Simulation summary

Compound & Space group & System & Functional & Remark & Result & lab value \\
\hline
RhCu$_{3}$Sc$_{2}$Si$_{4}$ & C222, no. 21 & - & r²SCAN & - & ρ 5.574 g/cm3; mean nearest-neighbor separation 2.441 angstrom; a 5.426 angstrom; unit-cell edge length b 10.01 angstrom; c 5.438 angstrom; average distance from Rh to its 4 nearest neighbors 2.346 angstrom & - \\
Pt5Pb3 & Cmmm & - & r²SCAN & - & ρ 17.44 g/cm3; mean nearest-neighbor separation 2.825 angstrom; a 7.450 angstrom; unit-cell edge length b 8.564 angstrom; c 4.767 angstrom; mean distance between the Pt site and its first-shell neighbors 3.038 angstrom & - \\
AlLuBr$_{4}$Cl$_{2}$ & C2, no. 5 & - & HSE06+D3 & - & ρ 4.129 g/cm3; mean nearest-neighbor separation 2.455 angstrom; a 6.569 angstrom; unit-cell edge length b 11.49 angstrom; c 6.630 angstrom; β (conventional cell) 107.8 degrees & - \\
NiZrTi$_{2}$ & P4/mmm, no. 123 & - & r²SCAN & - & ρ 6.162 g/cm3; mean nearest-neighbor separation 2.708 angstrom; a 3.061 angstrom; c 7.066 angstrom; average nearest-neighbor distance at the 14-coordinate Zr site 3.091 angstrom & - \\
Mg$_{4}$SSe$_{3}$ & Cm, no. 8 & - & r²SCAN & - & ρ 2.999 g/cm3; mean nearest-neighbor separation 2.515 angstrom; a 13.78 angstrom; unit-cell edge length b 4.154 angstrom; c 7.195 angstrom; β (conventional cell) 100.1 degrees & - \\
GaLaOS$_{2}$ & Pca2$_{1}$, no. 29 & - & HSE & - & ρ 4.742 g/cm3; mean nearest-neighbor separation 2.285 angstrom; a 5.893 angstrom; unit-cell edge length b 11.77 angstrom; c 5.829 angstrom; mean distance between the S site and its first-shell neighbors 2.281 angstrom & - \\
Cs$_{5}$ClI$_{4}$ & Immm, no. 71 & - & r²SCAN & - & ρ 3.602 g/cm3; mean nearest-neighbor separation 3.755 angstrom; a 5.366 angstrom; unit-cell edge length b 7.670 angstrom; c 27.05 angstrom; average nearest-neighbor distance at the 6-coordinate Cs site 3.823 angstrom & - \\
Ba2MgCdZn2Se6 & C2/m & - & r²SCAN & - & ρ 5.410 g/cm3; mean nearest-neighbor separation 2.655 angstrom; a 14.05 angstrom; unit-cell edge length b 4.153 angstrom; c 10.70 angstrom; β (conventional cell) 92.01 degrees & - \\
HgAg$_{2}$SiTe$_{2}$Se$_{2}$ & Pc, no. 7 & - & GGA-PBEsol & - & ρ 6.463 g/cm3; mean nearest-neighbor separation 2.481 angstrom; a 7.123 angstrom; unit-cell edge length b 7.320 angstrom; c 11.02 angstrom; β (conventional cell) 129.9 degrees & - \\
ZnFe$_{3}$ & P-6m2, no. 187 & - & r²SCAN & - & ρ 9.079 g/cm3; mean nearest-neighbor separation 2.374 angstrom; a 2.480 angstrom; c 7.999 angstrom; average nearest-neighbor distance at the 12-coordinate Fe site 2.450 angstrom & - \\
cubic BaZrO3 & Pm-3m & +1% uniaxial strain along [001] & r²SCAN & - & ρ 6.140 g/cm3; mean nearest-neighbor separation 2.277 angstrom; shortest O–X distance (X in the first shell) 2.098 angstrom; distance from oxygen to the furthest atom in its first coordination sphere 2.124 angstrom; average lateral strain -0.208 % & unstrained BaZrO3 (cubic, Pm-3m): density = 6.26 g/cm³ (theoretical density) \\
AgB & P-3m1 & - & r²SCAN & - & ρ 7.647 g/cm3; mean nearest-neighbor separation 2.012 angstrom; a 2.956 angstrom; c 6.810 angstrom; average nearest-neighbor distance at the 4-coordinate Ag site 2.660 angstrom & - \\
PbSn$_{2}$Ca$_{3}$S$_{6}$ & C2/m, no. 12 & - & r²SCAN & - & ρ 4.316 g/cm3; mean nearest-neighbor separation 2.871 angstrom; a 12.95 angstrom; unit-cell edge length b 5.788 angstrom; c 8.195 angstrom; β (conventional cell) 108.4 degrees & - \\
KY2F7 & Cmmm & - & r²SCAN & - & ρ 3.431 g/cm3; mean nearest-neighbor separation 2.288 angstrom; a 7.002 angstrom; unit-cell edge length b 11.18 angstrom; c 4.328 angstrom; average nearest-neighbor distance at the 7-coordinate Y site 2.219 angstrom & - \\
AlCuRu & Cmcm, no. 63 & - & r²SCAN & - & ρ 8.120 g/cm3; mean nearest-neighbor separation 2.476 angstrom; a 4.359 angstrom; unit-cell edge length b 8.231 angstrom; c 4.369 angstrom; average nearest-neighbor distance at the 14-coordinate Cu site 2.750 angstrom & - \\
HgAs2 & Pna21 & - & r²SCAN & - & ρ 7.040 g/cm3; mean nearest-neighbor separation 2.481 angstrom; a 10.33 angstrom; unit-cell edge length b 5.792 angstrom; c 5.524 angstrom; average distance from As to its 2 nearest neighbors 2.436 angstrom & - \\
V$_{3}$S$_{5}$Se & Cm, no. 8 & - & r2SCAN+rVV10 & - & ρ 4.146 g/cm3; mean nearest-neighbor separation 2.304 angstrom; a 12.75 angstrom; unit-cell edge length b 3.209 angstrom; c 8.146 angstrom; β (conventional cell) 109.6 degrees & - \\
Ir2PdIn2Ga & I4mm & - & r²SCAN & - & ρ 13.62 g/cm3; mean nearest-neighbor separation 2.715 angstrom; a 4.277 angstrom; c 21.07 angstrom; average distance from Ga to its 12 nearest neighbors 2.830 angstrom; average distance from In to its 12 nearest neighbors 2.866 angstrom & - \\
PbAg$_{5}$ & R32, no. 155 & - & GGA-PBEsol & - & ρ 11.32 g/cm3; mean nearest-neighbor separation 2.908 angstrom; a 5.130 angstrom; c 14.41 angstrom; average nearest-neighbor distance at the 12-coordinate Ag site 2.954 angstrom & - \\
Al$_{2}$CuNi & P4/mmm, no. 123 & - & r²SCAN & - & ρ 5.965 g/cm3; mean nearest-neighbor separation 2.516 angstrom; a 4.097 angstrom; c 2.923 angstrom; average nearest-neighbor distance at the 14-coordinate Cu site 2.683 angstrom & - \\
TiGe & P213 & - & GGA-PBEsol & - & ρ 6.292 g/cm3; mean nearest-neighbor separation 2.609 angstrom; a 5.029 angstrom; average nearest-neighbor distance at the 13-coordinate Ti site 2.878 angstrom & TiGe (orthorhombic, Pmm2): density = 5.86 g/cm³ \\
Ir$_{3}$V & Pm-3m, no. 221 & under uniaxial strain of -1.5% in the [001] direction & r²SCAN & - & ρ 18.96 g/cm3; mean nearest-neighbor separation 2.680 angstrom; shortest Ir–X distance (X in the first shell) 2.680 angstrom; distance from iridium to the furthest atom in its first coordination sphere 2.706 angstrom; average lateral strain 0.456 % & - \\
yttrium oxytelluride (Y$_{2}$O$_{2}$Te) & P-3m1, no. 164 & - & r²SCAN & - & ρ 5.892 g/cm3; mean nearest-neighbor separation 2.436 angstrom; a 3.905 angstrom; c 7.201 angstrom; average nearest-neighbor distance at the 4-coordinate O site 2.304 angstrom & - \\
CoEuGe$_{3}$ & I4mm, no. 107 & - & GGA-PBEsol & - & ρ 8.098 g/cm3; mean nearest-neighbor separation 2.436 angstrom; a 4.242 angstrom; c 9.771 angstrom; average nearest-neighbor distance at the 5-coordinate Co site 2.296 angstrom & a = 4.345, c = 9.953 Å (BaNiSn3 type) \\
Hg$_{7}$STe$_{6}$ & R-3m, no. 166 & - & r²SCAN & - & ρ 9.601 g/cm3; mean nearest-neighbor separation 2.985 angstrom; a 4.240 angstrom; c 73.38 angstrom; average nearest-neighbor distance at the 6-coordinate Hg site 3.009 angstrom & - \\
Pt$_{3}$Co$_{3}$Ru$_{3}$V$_{2}$Ta & P-1, no. 2 & - & r²SCAN & - & ρ 14.11 g/cm3; mean nearest-neighbor separation 2.578 angstrom; a 5.215 angstrom; unit-cell edge length b 5.353 angstrom; c 6.500 angstrom; average distance from V to its 12 nearest neighbors 2.647 angstrom & - \\
GaRhCuTi & F-43m, no. 216 & - & r²SCAN & - & ρ 8.549 g/cm3; mean nearest-neighbor separation 2.617 angstrom; a 6.043 angstrom; average nearest-neighbor distance at the 12-coordinate Cu site 2.752 angstrom & - \\
Sr2Pt2Si5Ge & Amm2 & - & r²SCAN & - & ρ 6.854 g/cm3; mean nearest-neighbor separation 2.598 angstrom; a 6.149 angstrom; unit-cell edge length b 6.141 angstrom; c 9.989 angstrom; average distance from Ge to its 4 nearest neighbors 2.618 angstrom & - \\
RuPrSi & P4/nmm, no. 129 & - & GGA-PBEsol & doubtful: a missing or small moment may come from starting with too little spin, or none & ρ 7.980 g/cm3; mean nearest-neighbor separation 2.607 angstrom; a 4.149 angstrom; c 6.530 angstrom; average nearest-neighbor distance at the 4-coordinate Ru site 2.424 angstrom & a = 4.192, c = 6.88 Å (diffraction) \\
Pb$_{3}$S$_{2}$Cl$_{2}$ & C2/m, no. 12 & - & r²SCAN & - & ρ 5.567 g/cm3; mean nearest-neighbor separation 2.824 angstrom; a 13.97 angstrom; unit-cell edge length b 4.207 angstrom; c 7.922 angstrom; β (conventional cell) 104.3 degrees & - \\
Ca2Pt3Ag & R-3m & - & r²SCAN & - & ρ 11.12 g/cm3; mean nearest-neighbor separation 2.879 angstrom; a 5.485 angstrom; c 13.30 angstrom; average nearest-neighbor distance at the 6-coordinate Ag site 2.724 angstrom & - \\
Pd$_{5}$Si & R32, no. 155 & - & r²SCAN & - & ρ 10.76 g/cm3; mean nearest-neighbor separation 2.708 angstrom; a 4.710 angstrom; c 13.49 angstrom; average nearest-neighbor distance at the 12-coordinate Si site 2.728 angstrom & Pd5Si (monoclinic, P21): density = 10.76 g/cm³ (calculated from X-ray cell) \\